Pt3ZrS6Se2 (space group P3m1); PBE+D3(BJ); theoretical density 7.402 g/cm^3; ⟨d_NN⟩ 2.460 Å; a-axis length 3.630 Å; lattice constant c 20.18 Å; average Zr-site bond length (6 nearest neighbors) 2.560 Å
ordered TiSn0.5Si0.5O4 (space group Pmmm); PBE (remark: doubtful: it includes the strain energy of another functional's geometry); formation enthalpy -2.42 eV/atom
NiAs-type barium oxide (space group P63/mmc), -0.8% uniaxial strain along [1-100]; vdW-DF (remark: doubtful); CBM effective mass 0.55 mₑ; vs experimental value: unstrained BaO (phase not stated): electron mass = 0.86 m_e (500 to 700 K, polaron, Hall mobility)
SnSi2Ge3 (space group C2221); GLLB-SC; CBM effective mass 0.28 mₑ
Mo3RuPt2Si3 (space group P3m1); PBE; a-axis length 4.036 Å; lattice constant c 10.76 Å; theoretical density 9.450 g/cm^3; ⟨d_NN⟩ 2.514 Å
ordered Mg0.5Cd0.5Ga2O4 (space group F-43m), -1% uniaxial strain along [110]; MACE-MPA-0 (machine-learned potential); elastic strain energy 0.617 meV/atom; uniaxial tensile stress (negative in compression) -1.746 GPa
beta-potassium carbonate; PET-OMat-S (machine-learned potential); volume per atom 16.6 Å³ per atom; vs experimental value: K2CO3 (P21/c): volume = 15.66 Å³/atom (diffraction)
platinum; r²SCAN; compression modulus 273 GPa; vs experimental value: bulk modulus = 277 GPa (equation of state from compression to 100 GPa)
MgO (space group Fm-3m), +1.2% biaxial strain in the (111) plane; PBE; a-axis length 4.275 Å; theoretical density 3.426 g/cm^3; ⟨d_NN⟩ 2.138 Å; shortest Mg–X distance (X in the first shell) 2.138 Å; maximum first-shell bond length around magnesium 2.138 Å; out-of-plane strain ε_⊥ for the (111) orientation -0.398 %; vs experimental value: unstrained MgO (Fm-3m): a = 4.212 Å (single crystal); unstrained MgO (periclase, Fm-3m): density = 3.58 g/cm³ (298 K)
beta-lead fluoride; r²SCAN (remark: without LO-TO splitting); top zone-centre optical mode 250 cm⁻¹; vs experimental value: highest zone-centre phonon = 257 cm⁻¹ (300 K, Raman scattering)
TaPb2ScO6 (space group Amm2), +0.5% uniaxial strain along [001]; WC; volume per atom 13.5 Å³ per atom
SiSn (space group Fm-3m), +1.5% biaxial strain in the (001) plane; GFN1-xTB (tight binding); elastic strain energy 7.894 meV/atom; mean in-plane stress (negative in compression) 4.046 GPa
MgPb (space group Pmma), -1% uniaxial strain along [010]; PBE; volume per atom 26.8 Å³ per atom
PtSeTe (space group P3m1); rVV10; density of states within about 0.2 eV of the Fermi energy 0.350 states/eV per atom; average v_F 4.861 10⁵ m/s
GaAlAsSb (space group P3m1); rSCAN; volume per atom 25.8 Å³ per atom
Fe2Si5 (space group P4/mmm), +3% biaxial strain in the (001) plane, other dimensions held; PBE; ⟨d_NN⟩ 2.379 Å; shortest Fe–X distance (X in the first shell) 2.381 Å; maximum first-shell bond length around iron 2.764 Å
PbSnBa2O6 (space group P4/mmm); SevenNet-0 (machine-learned potential); formation enthalpy -1.97 eV/atom
WSiC2 (space group P63mc); PBE; volume per atom 11.8 Å³ per atom
2H-CuGaO2 (space group P63/mmc); LDA; CBM effective mass 0.49 mₑ
V7Ta3Ge6 (space group P-62m), +3% biaxial strain in the (10-10) plane; PBE; volume per atom 15.6 Å³ per atom
ordered Hf0.5Zr0.5O2 (space group Pmmn), at 1.5 GPa; PBE (remark: doubtful); reciprocal of the direction-averaged inverse hole effective mass 1.173 mₑ
Al4CuMn (space group I422); optB88-vdW; density of states within about 0.2 eV of the Fermi energy 0.396 states/eV per atom; degree of spin polarisation around E_F 42.31 %; maximum site-projected spin moment 1.149 μB
ordered Sn0.25Si0.75 (space group P3), on the lattice of GeSi3; HSE06@PBE; computed band gap 0.60 eV
alpha-germanium telluride (space group R3m); optB88-vdW; lowest Γ-point phonon frequency excluding acoustic modes (imaginary reported as negative) 96.25 cm⁻¹
VOBrI, sheet, on the lattice of NbOBrI; PBEsol; computed band gap 0.66 eV
PtTiZr2Si4 (space group Pm), -2% biaxial strain in the (001) plane; r²SCAN; density of states within about 0.2 eV of the Fermi energy 0.432 states/eV per atom; elastic strain energy 10.20 meV/atom; mean in-plane stress (negative in compression) -4.668 GPa
PbSrO2 (space group R-3m), at 4 GPa; PBEsol; volume per atom 16.5 Å³ per atom
ordered GeS0.5Se0.25Te0.25 (space group Pm), -1% biaxial strain in the (001) plane; rev-vdW-DF2; unit-cell parameter b 3.810 Å; lattice constant c 11.05 Å; theoretical density 4.991 g/cm^3; ⟨d_NN⟩ 2.491 Å; shortest Te–X distance (X in the first shell) 2.717 Å; out-of-plane strain ε_⊥ for the (001) orientation 0.514 %
Bi5SbSe6 (space group P3m1); HSE06 (remark: doubtful: the step to a band edge, which was taken from another method's bands, may not hold here); computed band gap 0.00 eV
barium orthostannate (space group Pnma); rigid-ion Morse (force field) (remark: without LO-TO splitting); top zone-centre optical mode 775 cm⁻¹
ordered Sc0.5In0.5N (space group R-3m), +1.6% biaxial strain in the (0001) plane, other dimensions held; HSE03; computed band gap 2.93 eV
Co3TaCu2 (space group Cm); PET-OMat-S (machine-learned potential) (remark: without LO-TO splitting); top zone-centre optical mode 271 cm⁻¹